Computed values

r2SCAN predicts that a neutral vacant boron site (site 2 of 5) in InB5N4As2 (Cm) (36-atom host supercell) (remark: doubtful: the result may have an error that comes from the set-up or the analysis) has an average outward displacement of the defect's nearest neighbors of 0.489 Å. MVS predicts that a neutral Ti vacancy (site 2 of 4) in Ti9NbZn2 (P4/mmm) (24-atom cell) (remark: doubtful: the average over energy may be far from the value at the Fermi level itself, and can even change the other way) has an average DOS within approximately ±0.4 eV of the Fermi level of 1.250 states/eV per atom. HSE06 gives the (010) surface of dinickel silicide (Pmmn) (3.8 Å thick film) a calculated band gap of 0.00 eV. When bulk Ni2Si (Pnma) is measured, the band gap is 0 eV (metallic, no gap). v2-sregTM gives a film with its surfaces parallel to the (001) planes of MnAsSe (roughly 8 angstroms thick, using the ordered phase's crystallographic axes) (remark: doubtful) a net spin moment of 0.42 μB/atom. HSE06 predicts that the (010) surface of CaH2F4 (Fddd) (5.0 Å thick film) has a CBM depth below vacuum of 1.28 eV. PBEsol gives strontium digermanide (R-3m) a volume per atom of 25.4 Å³/atom. Experiment gives SrGe2 (P-3m1) a volume of 25.11 Å³/atom (diffraction). HSE06 gives the (001) surface of La4YSe5 (I4/m) (11.9 Å thick film) (remark: doubtful: it includes the strain energy of another functional's geometry) a surface formation energy of 0.49 J/m^2. r2SCAN predicts that a neutral Se-on-S antisite (site 1 of 3) in Zn6S5Se (C2) (36-atom cell, from the pure elements) has a formation enthalpy of 0.34 eV. rev-vdW-DF2 gives a silicon dopant on a germanium site (9-fold site) in Pd3Ni4Ge4 (Imm2) (substituted fraction x = 1/12) (remark: doubtful: it includes the strain energy of another functional's geometry) a ΔE_sub of -0.61 eV. optB88-vdW gives a neutral interstitial fluorine atom in TiPt3Se8 (P-3m1) (36-atom host supercell) an average DOS within approximately ±0.4 eV of the Fermi level of 0.186 states/eV per atom. HSE06 predicts that P substituting for Mg (site 1 of 2) in beta-MgMoO4 (C2/m) (12.5% P) (remark: doubtful: differences from other cells or methods may come from unequal k-meshes, smearings or other settings) has a largest on-site spin moment of 0.475 μB. MS-B86bl gives a film with its surfaces parallel to the (111) planes of YbIn3 (approx. thickness 8 Å, Ga instead of the outermost In) an electron work function of 3.10 eV. LDA gives the (10-10) surface of MgRh3In2 (P-3m1) (3.9 Å thick film) an average DOS within approximately ±0.2 eV of the Fermi level of 1.241 states/eV per atom. mBEEF predicts that Fe4Co3Ni9 (P-4m2) has an average DOS within approximately ±0.4 eV of the Fermi level of 0.571 states/eV per atom, a spin polarisation near the Fermi level of -49.71 % and a largest on-site spin moment of 3.169 μB. r2SCAN gives a neutral titanium-on-iridium antisite in ZrTiMoIr (F-43m) (supercell size: 32 atoms, reference: pure elements) a formation enthalpy of 1.91 eV. PBEsol gives a chromium dopant on a titanium site in TiIrSi (Pnma) (substituted fraction x = 1/8) an average DOS within approximately ±0.4 eV of the Fermi level of 0.617 states/eV per atom, a spin polarisation near the Fermi level of -4.56 %, a total magnetic moment per cell of 1.537 μB and a largest on-site spin moment of 2.245 μB. r2SCAN predicts that the (001) surface of Ti2Te (I4/mmm) (13.1 Å film) has an average nearest-neighbor distance of 2.818 Å, a film thickness (nucleus to nucleus) of 11.43 Å and a minimum distance between any two atoms of 2.764 Å. PBEsol gives Zn8S2TeSe5 (Pm) an enthalpy of formation of -0.64 eV/atom. WC gives a neutral copper-on-palladium antisite in NbPdCu4 (F-43m) (24-atom host supercell) an average DOS within approximately ±0.4 eV of the Fermi level of 0.545 states/eV per atom. r2SCAN gives a neutral B interstitial in YCu6Ge2 (P4/mmm) (36-atom cell) a largest atomic shift in the host crystal of 0.492 Å. PBEsol gives a molybdenum dopant on a tungsten site (next to 1 V and 7 W) in V2W7 (P-3m1) (substituted fraction x = 1/28) an average DOS within approximately ±0.4 eV of the Fermi level of 0.441 states/eV per atom. r2SCAN predicts that a neutral Sc-on-Ru antisite in Sc5RuPd4 (P4/mmm) (40-atom cell) has an average DOS within approximately ±0.4 eV of the Fermi level of 0.626 states/eV per atom. PBEsol+DMFT gives MoCrC2 (P-3m1) a largest paramagnetic-state d-shell local moment at long times of 0.305 μB and a max. d-shell μ_inst of 1.919 μB. PET-OMat-S (machine-learned potential) predicts that Ta2PtAl3 (P63/mmc) has a Hill shear modulus of 100.1 GPa, a polycrystalline Young's modulus (Hill) of 252.0 GPa, an elastic modulus C11 of 300.7 GPa, an elastic modulus C12 of 87.87 GPa, an elastic modulus C13 of 116.2 GPa and an elastic modulus C33 of 325.3 GPa. PBEsol+DMFT gives MoVPtWSe8 (P2) a calculated band gap of 0.00 eV. r²SCAN+SOC gives an aluminum dopant on a silicon site (site 1 of 2) in Mo4Co4GeSi3 (C2) (substituted fraction x = 1/9) an average DOS within approximately ±0.4 eV of the Fermi level of 0.671 states/eV per atom. vdW-DF gives La5Cu4Zn (P4/mmm) (remark: doubtful: it includes the strain energy of another functional's geometry) an enthalpy of formation of -0.20 eV/atom. LDA predicts that a neutral vacant scandium site in MgScCo4B4 (P4/mmm) (supercell size: 40 atoms, reference: pure elements) (remark: doubtful: it includes the strain energy of another functional's geometry) has a formation enthalpy of 4.92 eV. HSE06 gives a tungsten dopant on a molybdenum site in YMoN3 (C2/c) (substituted fraction x = 1/8) a cell parameter a of 10.98 Å, a lattice parameter b of 9.485 Å, a c lattice constant of 6.228 Å, an average bond length at the dopant site (4 nearest neighbors) of 1.854 Å and a relative variation of the volume per atom of 0.364 %. r²SCAN+rVV10 gives the (110) surface of V2WFe (Fm-3m) (10.4 Å thick film) (remark: doubtful) an average DOS within approximately ±0.2 eV of the Fermi level of 0.662 states/eV per atom, a spin polarisation near the Fermi level of -3.95 % and a largest on-site spin moment of 2.745 μB. r²SCAN+D3(BJ) gives a freestanding sheet of Hf4PtS10 (C2/m) (number of layers: 1) an IP of 6.56 eV. r²SCAN-L gives MoPt2 (Cmcm) an average DOS within approximately ±0.4 eV of the Fermi level of 0.594 states/eV per atom.